Simulation summary

Task: estimate the DFT-r2SCAN result for ordered Ta0.75Nb0.25C (C2/m, monoclinic) (+2% biaxial strain in the (001) plane).
Answer: a-axis length 10.70 Å, b-axis lattice constant 3.222 Å, lattice constant c 5.420 Å, ρ 12.34 g cm⁻³, average nearest-neighbor distance ⟨dNN⟩ 2.226 Å and minimum distance from Ta to its nearest neighbors 2.220 Å

Q: What does DFT-PBE give for matlockite-type SrFCl (P4/nmm) (+2.4% biaxial strain in the (001) plane)?
A: The me* is 0.39 mₑ.

Task: estimate the DFT-r2SCAN result for ordered Ga1.5Al0.5O3 (R3, rhombohedral) (+1.6% biaxial strain in the (0001) plane) (remark: doubtful).
Answer: E(ε) − E(0) 7.999 meV atom⁻¹

Q: What does DFT (LDA) give for Ge5Si3 (R3m) (+1.5% biaxial strain in the (0001) plane)?
A: The computed direct gap Eg,dir is 0.277 eV.

Task: estimate the PET-MAD-S 1.6 (machine-learned potential) result for In2Al5As7 (I-4m2, tetragonal) (-3% biaxial strain in the (110) plane).
Answer: V/N 23.6 Å³ per atom

Q: What does vdW-DF-C09 give for TiMoSe4 (P-3m1)?
A: The average DOS within approximately ±0.2 eV of the Fermi level is 0.367 states/eV per atom.

Q: What does PBE+D3(BJ) give for HAlO2 (Pmmn, orthorhombic)?
A: The frequency of the lowest Γ-point optical mode (negative values denote imaginary frequencies) is -367.1 1/cm, the mean clamped-ion dielectric constant is 2.891 and the n_avg (long-wavelength limit, mean over directions) is 1.700.
In experiments on HAlO2 (boehmite, Cmcm), the refractive index is 1.65 (at 589 nm, single listed value).

Task: estimate the SevenNet-0 (machine-learned potential) result for W3Co3GeSi2 (P-62m, hexagonal).
Answer: elastic tensor component C44 53.76 GPa, VRH Poisson's ratio 0.406, polycrystalline longitudinal sound velocity 4.951 km s⁻¹, polycrystalline shear wave velocity 1.971 km s⁻¹ and Debye characteristic temperature from elastic data 282.3 K

Q: What does PBE0@PBE give for Pb2BiNbO6 (Pmm2, orthorhombic)?
A: The computed direct gap Eg,dir is 3.238 eV.

Q: What does DFT-PBEsol give for ordered GaP0.8As0.2 (R3m, rhombohedral) (-0.8% uniaxial strain along [1-100])?
A: The V/N is 20.5 Å³ per atom.

Task: estimate the HSE06@PBE result for C2SiN4 (Pm, monoclinic).
Answer: computed direct gap Eg,dir 4.077 eV

Q: What does DFT-PBEsol give for ordered In0.5Ga0.5N (P3m1, trigonal) (+3% biaxial strain in the (11-20) plane)?
A: The V/N is 13.9 Å³ per atom.

Q: What does DFT-PBE give for rock-salt sodium iodide (-4.5% uniaxial strain along [111]) (remark: without LO-TO splitting)?
A: The highest phonon wavenumber at q = 0 (without LO–TO splitting) is 107 1/cm.
Experiment gives NaI (Fm-3m) a highest zone-centre phonon of 115 cm⁻¹ (film, far-infrared transmission).

Q: What does HSE06@PBE give for SnO2 (P6222)?
A: The computed direct gap Eg,dir is 3.608 eV.
Experiment gives SnO2 (rutile, P42/mnm) a band gap of 3.7 eV.

Task: estimate the PET-MAD-S 1.6 (machine-learned potential) result for Sn2GeSi (P-4m2).
Answer: V/N 28.2 Å³ per atom

Q: What does DFT-PBE give for CoCu (P-6m2, hexagonal) (on the lattice of CoPd)?
A: The net magnetization is 0.88 μB per atom.